## MgGeO$_{2}$ (space group P4mm, No. 99)
GW (G₀W₀@PBE) results
theoretical smallest direct gap: 3.285 eV

## Ga$_{2}$Al$_{3}$N$_{5}$ (space group R3m, No. 160)
GGA-PBEsol results
directional harmonic mean hole mass ⟨1/m$_{h}$*⟩⁻¹: 0.560 m_e

## HgCd$_{4}$S$_{3}$Se$_{2}$ (space group Cm, No. 8), same cell size and shape as HgZn$_{4}$S$_{3}$Se$_{2}$
HSE06 hybrid DFT results
theoretical band gap: 1.42 eV

## rock salt LaP (space group Fm$\bar{3}$m, No. 225), biaxially strained by +2.4% in the (001) plane
PET-OMat-S (machine-learned potential) results
lowest optical-branch frequency at the BZ center (negative for an imaginary mode): 101.7 cm-1

## CdZn6O7 (space group Imm2), +1.6% biaxial strain in the (010) plane
GGA-PBEsol results
a-axis length: 3.313 Å
lattice parameter b: 22.67 Å
lattice parameter c: 4.686 Å
density: 5.818 g/cc
mean distance to the closest neighbouring atom: 1.995 Å
shortest bond length from O to its first coordination sphere: 1.968 Å

## PbSnTe$_{2}$ (space group Pmma, No. 51)
optB88-vdW results
remark: doubtful
N(E) within ~0.2 eV of E$_{F}$: 0.064 states/eV per atom

## RbNaF$_{2}$ (space group R$\bar{3}$m, No. 166)
PBE+D4 results
theoretical smallest direct gap: 5.567 eV

## Y$_{3}$TiO$_{6}$ (space group P$\bar{6}$2m, No. 189)
MACE-MPA-0 (machine-learned potential) results
remark: without LO-TO splitting
maximum zone-center phonon frequency (no LO-TO splitting): 613 cm-1

## Zn4GeSiO8 (space group I-4), +1.5% uniaxial strain along [100]
GGA-PBEsol results
lattice parameter c: 6.505 Å
density: 4.947 g/cc
mean distance to the closest neighbouring atom: 1.779 Å
shortest bond length from Ge to its first coordination sphere: 1.763 Å
distance from germanium to the furthest atom in its first coordination sphere: 1.763 Å
⟨ε$_{⊥}$⟩: -0.622 %

## La2GaAlO6 (space group P4/mmm), at 7.5 GPa
GGA-PBEsol results
a-axis length: 3.778 Å
lattice parameter c: 7.556 Å
density: 7.244 g/cc
mean distance to the closest neighbouring atom: 2.028 Å
shortest bond length from La to its first coordination sphere: 2.658 Å
distance from lanthanum to the furthest atom in its first coordination sphere: 2.685 Å

## Ti$_{2}$VWSi$_{8}$ (space group C222, No. 21), -3% biaxial (001) strain at constant perpendicular cell length
GGA-PBE results
N(E) within ~0.4 eV of E$_{F}$: 0.352 states/eV per atom
energy relative to the unstrained structure: 36.88 meV per atom
mean biaxial stress (tension positive): -15.21 GPa

## MgSnCSe (space group R3m), -0.8% uniaxial strain along [11-20]
GGA-PBEsol results
lowest optical-branch frequency at the BZ center (negative for an imaginary mode): 94.42 cm-1

## MgZn$_{2}$O$_{3}$ (space group P3m1, No. 156), biaxially strained by +0.75% in the (0001) plane
DFT-LDA results
theoretical band gap: 1.11 eV
lab value: MgZn2O3 (alloy, P63mc): band gap = 3.99 eV (film, optical transmission)

## Re2S3Te (space group Imm2)
PBE+D3(BJ) results
V/N: 18.5 Å³/atom

## Ge$_{2}$Sn (space group P$\bar{3}$m1, No. 164)
PET-OMAD-S (machine-learned potential) results
lowest optical-branch frequency at the BZ center (negative for an imaginary mode): 38.30 cm-1

## Au3Cu5Sn8 (space group Pm), +1% uniaxial strain along [001]
WC results
theoretical band gap: 0.00 eV